Computed values

Crystal, Space group, System, experimental value, Theory, Remark, Result
Ni5Ge3, C2/c, -1% uniaxial strain along [001], -, GGA-PBEsol, -, atomic volume 12.0 Å3/atom
zinc-blende mercury telluride, -, -, volume = 33.50 Å³/atom (diffraction), GGA-PBE, -, atomic volume 36.7 Å3/atom
LaSO, Cmce, -, "band gap = 2.56 eV (powder, diffuse reflectance)", r2SCAN0, -, theoretical energy gap 3.39 eV
ThGa2, P6/mmm, ε_biax = -0.75% in the (0001) plane, -, r²SCAN, without LO-TO splitting, highest-frequency Γ mode without LO–TO splitting 275 1/cm
HgZnTe2, P3m1, ε_biax = -1.5% in the (0001) plane, -, r²SCAN, -, theoretical energy gap 0.26 eV
Ga2NP, R3m, -, -, r²SCAN, -, DOS near EF (about ±0.2 eV) 0.061 states/eV per atom
LuSi2NbO8, I-4m2, ε_biax = +2.4% in the (100) plane, -, GGA-PBE, -, theoretical lowest direct bandgap 2.831 eV
indium monosulfide, I4/mcm, -, "InS (β, orthorhombic, Pnnm): band gap = 2.07 eV (indirect)", GGA-PBE, -, theoretical energy gap 0.29 eV
ZnGaAlS4, I-4, -, -, LDA, -, enthalpy of formation -0.98 eV per atom
Ga3AlAs4, R3m, +4.5% uniaxial strain parallel to [1-100], -, GGA-PBEsol, -, mean transverse strain ε_trans -0.984 %
TiTaSiGe, Pmm2, ε_biax = +1.6% in the (010) plane, -, GGA-PBE, -, DOS near EF (about ±0.2 eV) 0.496 states/eV per atom
CsRbPb2Cl6, P4/mmm, -, -, GGA-PBE, doubtful: it includes the strain energy of another functional's geometry, enthalpy of formation -1.54 eV per atom
Al2PAs, R-3m, -, -, GFN1-xTB (tight binding), without LO-TO splitting, highest-frequency Γ mode without LO–TO splitting 273 1/cm
rhombohedral bismuth, R-3m, -, C44 = 11.5 GPa (α-As type), PET-OMat-S (machine-learned potential), -, c44 6.71 GPa; highest zone-center phonon frequency of the computed cell 93.16 1/cm
BiAlSe3, R-3c, -, -, GGA-PBEsol, -, mass density 6.800 g/cm3; nearest-neighbor distance averaged over all atoms 2.594 Å; length of lattice vector a 7.057 Å; cell length c 16.07 Å; ⟨d⟩ from the Bi site to its 3 NNs 2.872 Å
Zn2SnGeO6, R3, "+3% uniaxial strain along [0001], other dimensions held", -, HSE06@PBE, -, theoretical energy gap 2.89 eV